Computed values

| Crystal | Symmetry | System | Theory | Remark | Result | experiment |
|---|---|---|---|---|---|---|
| Sc2Se | P63/mmc | - | r²SCAN | - | ΔE_f -1.1 eV/atom | - |
| Ba2Y2AgAuSe2Te4 | Amm2 | - | PBEsol | doubtful | ⟨ε_∞⟩ 9.695; direction-averaged n(0) 3.114 | - |
| CsIrSe2 | R3m | - | M11 | - | theoretical energy gap 6.4 eV | - |
| SnSc2Se4 | R-3m | - | rVV10 | - | volume 26 Å³/atom | - |
| TiPt2S2Se4 | P3m1 | - | LDA | doubtful: it relaxed to a cell whose proportions differ from the given one's by over 8% | electronic density of states near the Fermi level (within about 0.2 eV) 0.293 states/eV per atom | - |
| Ba3Sc4O9 | R-3m | - | rigid-ion Morse (force field) | - | elastic stiffness coefficient c44 45.67 GPa; isotropic Poisson ratio (VRH) 0.288; longitudinal sound velocity v_l (polycrystalline) 6.420 km s⁻¹; transverse acoustic velocity v_T in polycrystalline form 3.502 km s⁻¹; Debye temperature from elastic constants 476.0 K | - |
| CaPdAgGa | R3m | - | PBEsol | - | volume 20 Å³/atom | - |
| Ca6SnO8 | Fm-3m | at the lattice parameters of Cd6SnO8 | HSE06 | - | theoretical energy gap 5.1 eV | - |
| GaAlSb2 | P21/m | - | MS2 | - | theoretical E_g (direct) 0.491 eV | - |
| LaGaF6 | R-3 | at the lattice parameters of LaRhF6 | HSE06+BSE | doubtful | E_b^exc of the direct-exciton ground state 3.074 eV; energy of the first bright exciton 6.357 eV; refractive index at 589 nm including excitonic effects 1.476 | - |
| Na3SbTe3 | R3m | - | GW (G0W0 from r2SCAN) | - | theoretical energy gap 1.4 eV | - |
| MgCdSn2P4 | I-4 | - | r²SCAN | - | calculated density 4.093 g/cm³; mean nearest-neighbor separation 2.531 angstrom; lattice parameter a 5.918 angstrom; c lattice constant 11.54 angstrom; mean distance d_avg of the 4 nearest atoms from the Sn site 2.522 angstrom | - |
| RbNaCaH4 | I4mm | - | r²SCAN | - | min. optical phonon freq. at Γ (imag. as negative) -189.5 cm⁻¹; ⟨ε_∞⟩ 2.863; direction-averaged n(0) 1.692; birefringence (n_e − n_o) -0.015 | - |
| Pd4AuSn | C2 | - | r²SCAN | - | ΔE_f -0.3 eV/atom | - |
| Ru2NiGa3 | P4/mmm | - | optB86b-vdW | - | theoretical energy gap 0.0 eV | - |
| Ca2Rh2Hg | Immm | - | OFR2 | - | electronic density of states near the Fermi level (within about 0.2 eV) 0.670 states/eV per atom | - |
| Cd2SeTe | P-4m2 | - | r²SCAN | - | lattice parameter a 4.497 angstrom; c lattice constant 6.326 angstrom; calculated density 5.599 g/cm³; mean nearest-neighbor separation 2.719 angstrom; shortest bond length from Te to its first coordination sphere 2.815 angstrom; largest Te–ligand distance in the first coordination shell 2.815 angstrom | - |
| Cd3Hg3S2Se4 | P1 | - | HSE06 | - | volume 28 Å³/atom | - |
| CaB2Te4 | Cccm | - | HISS+SOC | - | theoretical E_g (direct) 0.959 eV | - |
| CdV2Te4 | C2/m | - | r²SCAN | without LO-TO splitting | highest optical phonon frequency at Γ 247 cm⁻¹ | - |
| RbLi2InBr5Cl | P1 | at 2 GPa | HSE06 | - | theoretical E_g (direct) 4.301 eV | - |
| Fe2CoPtNi2 | P4mm | -2.4% biaxial strain in the (110) plane | HSE06 | doubtful: it relaxed to a cell whose proportions differ from the given one's by over 8% | theoretical energy gap 0.0 eV | - |
| Ca2In2S5 | P-3m1 | (0001) plane strained biaxially by -1.6% | PET-MAD-S 1.6+D3(BJ) (machine-learned potential) | without LO-TO splitting | highest optical phonon frequency at Γ 412 cm⁻¹ | - |
| dimercury difluoride (HgF) | I4/mmm | - | HSE06 | - | theoretical energy gap 2.0 eV | - |
| Al2STe2 | Imm2 | - | LDA | - | theoretical E_g (direct) 2.326 eV | - |
| Sb2Se2Te | C2/m | - | r2SCAN+rVV10 | - | volume 29 Å³/atom | Sb2Se2Te (R3m): volume = 28.79 Å³/atom (diffraction) |
| YSc2InN4 | Pmmm | - | PET-OMat-S (machine-learned potential) | without LO-TO splitting | highest optical phonon frequency at Γ 589 cm⁻¹ | - |
| TaAu2Cu | P4mm | - | PBEsol | - | elastic stiffness coefficient c33 215.2 GPa; elastic stiffness coefficient c44 72.80 GPa; ħω_p (directional average) 6.003 eV; intraband plasma frequency ω_p (E ∥ ab) 6.665 eV; intraband plasma frequency ω_p (E ∥ c) 4.390 eV; direction-averaged ρλ 8.726 10⁻¹⁶ Ω m² | - |
| sulfuric anhydride (SO3) | P21/c | (010) plane strained biaxially by +1% | r2SCAN+D3(BJ) | - | volume 13 Å³/atom | unstrained SO3 (P21/c): volume = 13.78 Å³/atom (diffraction) |
| CuAl2Se3Br | Cm | at the lattice parameters of CuAl2Se3I | LDA | - | theoretical E_g (direct) 1.072 eV | - |
| Zn3MoO6 | R3 | (0001) plane strained biaxially by +1% | RS-DDH | - | theoretical E_g (direct) 3.520 eV | - |
| InAsSSe3 | P1 | - | PBEsol | doubtful | ε(0) 18 | - |